DFT results

Compound	Symmetry	Case	Functional	Result	experiment
β-cobalt monoaluminide	-	-	PBEsol	Debye temperature from elastic constants 640.6 K	Debye temperature = 630 K (calorimetric, adiabatic low-temperature calorimetry)
Zn3SSeTe	P3m1	-	GW (G0W0 from PBE)	calculated minimum direct band gap 0.968 eV	-
tetragonal MnFeAs	P4/nmm	-1.5% [110] uniaxial strain	LAK	density of states within about 0.4 eV of the Fermi energy 0.638 states/eV per atom; largest atomic spin magnetic moment 3.741 μ_B	unstrained MnFeAs (Cu2Sb type, P4/nmm): ordered moment = 3.6 μB (for Mn, M(II) site, mainly Mn)
Pb2BiTaO6	Amm2	+1% biaxial strain in the (001) plane	PBEsol	longest Ta–neighbour distance in the first coordination sphere 1.927 Å; lattice strain perpendicular to the (001) planes -1.711 %	-